## HfV2O6 (110) surface (space group C2/m, No. 12), 12.9 Å film
HISS results
total magnetic moment per atom: 0.22 μB/atom

## Ag2CrGaF8 (010) surface (space group Cmmm, No. 65), 3.8 Å film
LDA results
CBM depth below vacuum: 5.33 eV

## W2RuNi (space group P4/mmm, No. 123), Ir_Ru defect, 1 in 8
LDA results
remark: doubtful: it includes the strain energy of another functional's geometry
substitutional energy: -0.54 eV

## TaNb2Al9 (100) surface (space group C2/m, No. 12), 12.8 Å film
PBEsol results
theoretical band gap Eg: 0.00 eV

## La8Rh3Co (space group R-3m, No. 166), neutral V_La defect (next to 3 Rh), 24-atom cell, from the pure elements
r2SCAN results
formation enthalpy: 2.28 eV

## VSn4Se10 (space group C2/m, No. 12), two-dimensional structure, 1 layer
rVV10 results
avg. NN distance rNN: 2.677 Å
vertical height h between the lowest and highest atoms: 3.503 Å
cell parameter a: 3.797 Å
cell length b: 33.65 Å

## Mg8Au3Bi2 (010) surface (space group Cmmm, No. 65), 21.9 Å film
PBEsol results
surface formation energy: 0.62 J/m²

## Ta6WC7 (100) surface (space group C2/m, No. 12), 9.8 Å film
r2SCAN results
theoretical band gap Eg: 0.00 eV

## SrZn2Ge2 (space group P4/nmm), (100) surface, 8.7 Å film
HSE06 results
theoretical band gap Eg: 0.00 eV
measured: bulk SrZn2Ge2 (I4/mmm): band gap = 0 eV (metallic, no gap)

## SrIr2Si2 (space group I4/mmm), (100) surface, 8.2 Å film
BLYP results
density of states within about 0.2 eV of the Fermi energy: 0.391 states/eV per atom

## L12 Pt3Sn (space group Pm-3m), In substituting for Pt, 1 in 24
PBEsol results
density of states within about 0.4 eV of the Fermi energy: 0.383 states/eV per atom

## V3B4 (010) surface (space group Immm, No. 71), 6.0 Å film
PBEsol results
surface formation energy: 4.48 J/m²